Computed values

Sr$_{2}$AgCBr (P4/mmm)
functional: PET-OMAD-S (machine-learned potential)
min. optical phonon freq. at Γ (imag. as negative): 31.85 cm-1

PtS$_{2}$ (P$\bar{3}$m1)
functional: PBE+D3(BJ)
Hill shear modulus: 50.37 GPa
Young's modulus (Voigt–Reuss–Hill average): 119.5 GPa
second-order elastic constant C$_{11}$: 230.5 GPa
second-order elastic constant C$_{12}$: 64.86 GPa
second-order elastic constant C$_{13}$: 32.99 GPa
second-order elastic constant C$_{33}$: 42.51 GPa

NaCl-type ErS
functional: DFT-PBE
remark: not the ground state
length of lattice vector a: 5.569 angstrom
theoretical density: 7.664 g/cm^3
mean NN distance: 2.785 angstrom
experiment: a = 5.424 Å, density 8.38 g/cm³

BiKTe$_{2}$ (R$\bar{3}$m), +1.6% biaxial strain in the (0001) plane, other dimensions held
functional: DFT-PBE
min. optical phonon freq. at Γ (imag. as negative): 56.11 cm-1

ordered W$_{0.375}$Mo$_{0.625}$N (Cm), +2% biaxial strain in the (001) plane, other dimensions held
functional: DFT-PBE
average DOS within approximately ±0.4 eV of the Fermi level: 0.389 states/eV per atom

CoFeB$_{2}$ (Pmn2$_{1}$), +0.75% biaxial strain in the (001) plane
functional: DFT-PBE
length of lattice vector a: 3.013 angstrom
b: 5.357 angstrom
cell parameter along the c axis: 3.935 angstrom
theoretical density: 7.132 g/cm^3
mean NN distance: 1.961 angstrom
shortest B nearest-neighbour distance: 1.816 angstrom

ordered ZnS$_{0.5}$Te$_{0.5}$ (P$\bar{4}$m2)
functional: DFT-PBE
remark: without LO-TO splitting
ω$_{max}$(Γ): 251 cm-1

rutile TiO$_{2}$ (P4$_{2}$/mnm)
functional: DFT-PBE
theoretical density: 4.149 g/cm^3
mean NN distance: 1.959 angstrom
length of lattice vector a: 4.644 angstrom
cell parameter along the c axis: 2.964 angstrom
avg. NN distance at the Ti site (6 neighbors): 1.974 angstrom
experiment: density 4.25 g/cm³ (rutile), a = 4.594 Å (rutile)